Calculated properties

Pt2CoGe2 [Amm2], at 2.5 GPa | SevenNet-0 (machine-learned potential) | mean atomic volume 15 A^3/atom
Ge1 O3 Sn1 [Amm2] | MACE-MPA-0 (machine-learned potential) | mean atomic volume 14 A^3/atom
ordered InP$_{0.6}$As$_{0.4}$ [I$\bar{4}$m2] | DFT (PBE) | mean atomic volume 28 A^3/atom
Co2 Cs1 Na7 O6 [C2/m] | PBE+U | mean atomic volume 17 A^3/atom
cadmium telluride (CdTe), -3% axial strain in the [111] direction | PET-MAD-S 1.6 (machine-learned potential) | mean atomic volume 35 A^3/atom [expt.: unstrained CdTe (F-43m): volume 34.01 Å³/atom (diffraction)]
Cd1 Mg5 O6 [C2/m], (001) plane strained biaxially by +0.75% | PET-MAD-S 1.6 (machine-learned potential) | mean atomic volume 10 A^3/atom
SrSnPCl [R3m] | DFT (PBEsol) | mean atomic volume 29 A^3/atom
O2 Pb1 Sn1 [P4/nmm], (001) plane strained biaxially by -1.6% | PBE+D3(BJ) | mean atomic volume 19 A^3/atom
D023 HfAl3 [I4/mmm] | PET-OMat-S (machine-learned potential) | mean atomic volume 17 A^3/atom
ordered Ba$_{0.8}$Ca$_{0.2}$O [I4/mmm], (100) plane strained biaxially by -1.6% | PET-OMat-S+D3(BJ) (machine-learned potential) | mean atomic volume 20 A^3/atom
Co1 Ti1 [Pm$\bar{3}$m] | r2SCAN meta-GGA | mean atomic volume 13 A^3/atom
CdHgSTe [P3m1], -0.5% biaxial strain in the (0001) plane | SevenNet-l3i5 (machine-learned potential) | mean atomic volume 31 A^3/atom
F6 Ni1 W1 [R$\bar{3}$] | PET-OMat-S (machine-learned potential) | mean atomic volume 14 A^3/atom
γ-Si3N4 [Fd-3m], +1% biaxial strain in the (001) plane | DFT (PBEsol) | mean atomic volume 8 A^3/atom [expt.: unstrained Si3N4 (P63/m): volume 10.39 Å³/atom (150 K, diffraction)]
cubic CsTlCl3 [Fm-3m] | DFT (PBEsol) | mean atomic volume 33 A^3/atom
HfTiVN3 [P3m1] | PET-OMAD-S (machine-learned potential) | mean atomic volume 10 A^3/atom
Hg2SeS [P-4m2] | DFT (PBE) | mean atomic volume 29 A^3/atom
ZnSiN2 [P21/c] | SevenNet-l3i5 (machine-learned potential) | mean atomic volume 11 A^3/atom
Pt1 Zn1 [P6$_{3}$/mmc] | DFT (PBEsol) | mean atomic volume 17 A^3/atom [expt.: Pt1 Zn1 (P4/mmm): volume 14.40 Å³/atom (diffraction)]
Co4 Ni1 Si4 V3 [Pm], (001) plane strained biaxially by -2.4% | PET-OMat-S (machine-learned potential) | mean atomic volume 12 A^3/atom
Ba2 O9 Sr1 Ti3 [Cmmm], +1.2% axial strain in the [100] direction | DFT (PBE) | mean atomic volume 13 A^3/atom
tantalum trialuminide (TaAl$_{3}$) [Cmmm] | PET-OMat-S (machine-learned potential) | mean atomic volume 17 A^3/atom [expt.: TaAl3 (I4/mmm): volume 15.75 Å³/atom (293 K, diffraction)]
Cd1 Mn1 Se2 [Cm], (010) plane strained biaxially by -1.6% | DFT (PBEsol) | mean atomic volume 25 A^3/atom
D022 titanium trialuminide | r²SCAN+rVV10 | mean atomic volume 16 A^3/atom